DFT results

crystal & space group & case & theory & mean atomic volume [A^3/atom] & measured \\
\hline
Sn2Hg2ZnS5 & R3m & - & HISS+SOC & 27.7 & - \\
TaGe2 & P6222 & at 5 GPa & TM & 15.3 & TaGe2 (P6222) at ambient pressure: volume 15.79 Å³/atom (diffraction) \\